crystal; space group; system; method; result; measured
spinel GeFe₂O₄; -; biaxial ε∥ = +1.5%, (111) plane; PBEsol; "density of states within about 0.4 eV of the Fermi level 0.455 states/eV per atom; spin polarisation near the Fermi level -98.49 %; largest spin moment on one atom 3.409 μB; energy relative to the unstrained cell 2.947 meV/atom"; GeFe2O4 (Fd-3m): ordered moment 4.05 μB (for Fe, the largest amplitude of a modulated moment, at 1.8 K, by neutron diffraction, on a powder)
YRu2Si2; I4/mmm; -; PBE; lowest optical phonon at the zone centre (negative if imaginary) 136.0 cm⁻¹; -
tetragonal Cd₂STe; P4/mmm; -; PET-OMat-S (machine-learned potential); volume 25.1 Å³/atom; -
Pb2SnSSe2; Immm; +1.5% uniaxial strain along [100], other dimensions held; PBEsol; "energy relative to the unstrained cell 1.704 meV/atom; uniaxial stress, positive in tension 1.365 GPa"; -